Simulation summary

Formula, Space group, Case, Method, Remark, Result, experiment
C49 TiSi2(001) surface, "Cmcm, No. 63", t_film = 7.1 Å, PBEsol, -, γ_surf 1.86 J m⁻², -
alpha-cristobalite SiO2, "P41212, No. 92", -, r²SCAN+rVV10, -, theoretical smallest valence-to-conduction band gap at the same k-point 6.317 eV, "SiO2 (P42/mnm): optical gap 8.75 eV (single crystal, 290 K, optical absorption threshold)"
NbReSi, "P31m, No. 157", "neutral silicon vacancy (9-fold site), vs. pure elements, 27 atoms/cell", PBE, -, energy of formation 2.15 eV, -
Nb2Se3, "P21/m, No. 11", -, r²SCAN, -, density of electronic states g(E) within roughly 0.2 eV on either side of the Fermi level 0.463 states/eV per atom, -
bcc Fe, -, -, PBEsol, -, V/N 10.8 Å3/atom, "volume 11.70 Å³/atom (8 K, diffraction)"
CoPdNiSi6, "Imm2, No. 44", -, MACE-MPA-0 (machine-learned potential), -, bulk elastic modulus 156 GPa, -
ordered In0.25Ga0.25Al0.5N(010) surface, "Cm, No. 8", t_film = 8.1 Å, HSE06@PBE, -, ionisation energy 6.32 eV, -
In(111) surface, "Im-3m, No. 229", t_film = 5.5 Å, PBEsol, doubtful: it includes the strain energy of another functional's geometry, γ_surf 0.45 J m⁻², In (I4/mmm): mean surface energy 0.6 J/m²
La4Ti5Te3O24, "P1, No. 1", "neutral oxygen vacancy (site 22 of 24), vs. pure elements, 36 atoms/cell", r²SCAN, doubtful: it includes the strain energy of another functional's geometry, energy of formation 2.42 eV, -
CuAl(11-20) surface, "R-3m, No. 166", t_film = 5.5 Å, PBEsol, -, workfunction 4.08 eV, -
In2PSb, R-3m, -, PBE+D4, -, density of electronic states g(E) within roughly 0.2 eV on either side of the Fermi level 0.483 states/eV per atom; avg. Fermi velocity vF 7.970 10⁵ m/s, -
Au, -, "film, in (111) orientation,, roughly 9 Å in thickness, outermost Au sites occupied by In", PBEsol, doubtful, density of electronic states g(E) within roughly 0.2 eV on either side of the Fermi level 0.383 states/eV per atom, -
NiAl3, "Cmmm, No. 65", "neutral aluminum vacancy (next to 8 Al and 4 Ni), 32-site supercell, μ_Ni at the Ni-rich limit", AM05, doubtful: it includes the strain energy of another functional's geometry, energy of formation 0.78 eV, -
PbCdS2(10-10) surface, "R-3m, No. 166", t_film = 5.8 Å, PBE+D3(BJ), -, theoretical smallest valence-to-conduction band gap at the same k-point 1.189 eV, -
AlGaF6, R-3, -, PBE, -, static relative permittivity 5.8, -
HfGeO4, "Pc, No. 7", -, PBE, -, θD^el 498.9 K, -
Hf2Sn2PtSe10, P3m1, -, rSCAN, doubtful: it includes the strain energy of another functional's geometry, enthalpy of formation -0.87 eV/atom, -
ordered Sb2S1.5Se0.5Te, -, two-dimensional (2D) nanosheet, PBE, doubtful, electron affinity 4.47 eV, -
ordered Sn0.2Si0.8C, "Cm, No. 8", "neutral carbon vacancy (site 3 of 5), 30-atom simulation cell", LDA, -, average outward displacement of the defect's nearest neighbors 0.012 Å; maximum atomic displacement in the host lattice 0.094 Å, -
CdCl2, "R-3m, No. 166", -, MACE-MPA-0+D3(BJ) (machine-learned potential), -, V/N 24.7 Å3/atom, volume 24.94 Å³/atom (diffraction)
LaSbTe, P4/nmm, -, PBE, doubtful, density of electronic states g(E) within roughly 0.2 eV on either side of the Fermi level 0.219 states/eV per atom, -
C16 Al2Cu(100) surface, -, t_film = 6.0 Å, PBEsol+D3(BJ), doubtful: it includes the strain energy of another functional's geometry, γ_surf 2.02 J m⁻², -
ordered Ga0.5Al0.5N, "P3m1, No. 156", "neutral nitrogen vacancy (next to 1 Al and 3 Ga), 32-atom simulation cell", rSCAN, doubtful, total spin magnetic moment of the cell 0.125 μ_B; maximum local spin moment 0.018 μ_B, -
zincblende CdS(110) surface, "F-43m, No. 216", t_film = 10.3 Å, LDA, -, electron affinity 4.32 eV, CdS (P63mc): electron affinity 4.6 eV
Y2Sc2InN5, I4mm, -, PBEsol, -, V/N 12.8 Å3/atom, -
CoNiGeSi, Pmn21, "(010) surface, 15.9 Å film", LDA, -, density of electronic states g(E) within roughly 0.2 eV on either side of the Fermi level 0.672 states/eV per atom, -
ordered AlAs0.5Sb0.5(11-20) surface, "P3m1, No. 156", t_film = 10.4 Å, PBEsol, -, ionisation energy 5.06 eV, -
Bi2O2S, "I4/mmm, No. 139", -, WC, -, theoretical bandgap energy 0.77 eV, -
MoP(11-20) surface, "P-6m2, No. 187", t_film = 8.1 Å, PBE, -, theoretical bandgap energy 0.00 eV, "bulk MoP (P-6m2): band gap 0 eV (a metal, no gap)"
Fe2Co2PtNi7, "Pmm2, No. 25", "copper replacing nickel (site 4 of 7), 14.3% Cu doping", PBEsol, -, "a-axis lattice constant 3.527 Å; unit-cell parameter b 3.558 Å; doped-site bond distance d_avg, averaged over the 12 nearest neighbours 2.520 Å; relative change in volume per atom 0.715 %", -
ordered Sn0.5Ge0.5Se0.5S1.5, "P1, No. 1", -, PBEsol, -, theoretical bandgap energy 1.71 eV, -
rhombohedral AgSbTe2(11-20) surface, -, t_film = 6.5 Å, PET-OMAD-S (machine-learned potential), -, γ_surf 0.50 J m⁻², -